alpha-CuInSe₂ | DFT-PBEsol | formation energy from the elements: -0.4 eV per atom [lab value: formation enthalpy = -200 kJ/mol]
In2Al4NP5 (space group P1), neutral P-on-Al antisite (site 3 of 4), 24-atom cell, from the pure elements | DFT (LDA) | ΔEf: 2.3 eV
Ti6C5N (space group C2/m), (010) surface, 4.5 Å film | DFT (r2SCAN) (remark: doubtful: it includes the strain energy of another functional's geometry) | surface formation energy: 4.1 J m-2
WMoS₃Se (space group Cm), two-dimensional structure, layer number N = 1 | PBE+D3(BJ) (remark: doubtful) | EA: 4.0 eV
SiGe (space group Pnma), (001) surface, 3.4 Å film, hydrogen-capped | GLLB-SC | calculated band gap: 2.3 eV [lab value: Si0.5Ge0.5 (alloy, amorphous): optical gap = 1.43 eV (film, hydrogenated a-Si,Ge:H, about 50 at.% Ge, magnetron sputtered, Tauc plot)]
CdHfO₃ (space group Cm) | DFT-PBE | calculated maximum gap around the Fermi energy: 2.060 eV | calculated energy gap between occupied and unoccupied states: 2.060 eV
CsLiBr2 (space group P4/nmm), (100) surface, 13.1 Å film | PBE+D3 (remark: doubtful: it includes the strain energy of another functional's geometry) | surface formation energy: 0.3 J m-2
Ge2NPO (space group Cc), (010) surface, 9.3 Å film | DFT-PBEsol | ⟨dNN⟩: 1.896 Å | height difference between the highest and lowest nuclei in the film: 8.287 Å | shortest interatomic distance: 1.756 Å
B2 FeRh, Ag_Rh defect, 1 of 16 replaced | DFT-PBEsol | substitutional energy: 1.0 eV
Ga₄PN₃ (space group P3m1) | DFT-PBE | density ρ: 5.304 g cm⁻³ | ⟨dNN⟩: 2.016 Å | a-axis length: 3.370 Å | c lattice constant: 11.20 Å | average nearest-neighbor distance around N (CN = 4): 2.020 Å | average nearest-neighbor distance around P (CN = 4): 2.275 Å
Ca₃Ag₃As₂P (space group P6̄2m) | PET-MAD-S 1.6 (machine-learned potential) | single-crystal elastic constant C44: 41.79 GPa | ω_max(Γ) of the simulation cell: 241.7 cm-1 | alloy formation enthalpy from the P6̄2m parent compounds CaAgAs and CaAgP: 4.704 meV per atom | Poisson's ratio (Voigt–Reuss–Hill average): 0.243 | polycrystalline longitudinal elastic wave velocity vl: 4.609 km s⁻¹ | vt (polycrystal): 2.684 km s⁻¹
GaAlO3 (space group R32) | LAK (remark: doubtful: it includes the strain energy of another functional's geometry) | formation energy from the elements: -2.7 eV per atom
Al4TeSe2S (space group P3m1), Bi substituting for Se (site 2 of 2), 1 in 8 | SCAN (remark: doubtful: it includes the strain energy of another functional's geometry) | substitutional energy: 3.2 eV
GeSiO₄ (space group P4̄2₁m), (001) surface, film thickness 11.1 Å | optB88-vdW | EA: 5.4 eV
chalcopyrite CuAlSe₂ | DFT (LDA) | volume per atom: 21 Å3/atom [lab value: volume = 21.54 Å³/atom (diffraction)]
CdTeMoO6 (space group P-421m), sheet, 1 layer | HSE06@PBE | ionization potential (IP): 8.9 eV
CsKF2 (space group P4/mmm), (110) surface, 8.6 Å film | DFT-PBEsol | EA: 0.8 eV
Zr₄C₃N (space group R3̄m) | DFT-PBE | volume per atom: 13 Å3/atom
cubic ZnTe, (110) surface, film thickness 10.9 Å | PBE+D3(BJ) | surface formation energy: 0.5 J m-2 [lab value: surface energy = 0.56 J/m² ((110) face, fracture energy, fracture experiments)]
TiTaNb₂C₄ (space group P4mm) | r2SCAN+SOC | density of states within about 0.2 eV of the Fermi energy: 0.332 states/eV per atom
TaSnS₂Se₂ (space group Pm), two-dimensional structure, thickness of 2 layers | rev-vdW-DF2 | density of states within about 0.2 eV of the Fermi energy: 0.392 states/eV per atom
Ba₂GeSi (space group Amm2), (010) surface, film thickness 10.0 Å | DFT-PBEsol | E_vac − EF: 2.7 eV
beta-Li3PO4 (space group Pmn21), Mn substituting for Li (site 1 of 2), 16.7% Mn | rSCAN (remark: doubtful: the cells may differ in a second way, such as a distortion that only some of them made, so their differences needn't come from the stated change) | largest on-site spin moment: 3.747 μB
YScInN₃ (space group Imm2) | MACE-MPA-0 (machine-learned potential) | formation energy from the elements: -1.1 eV per atom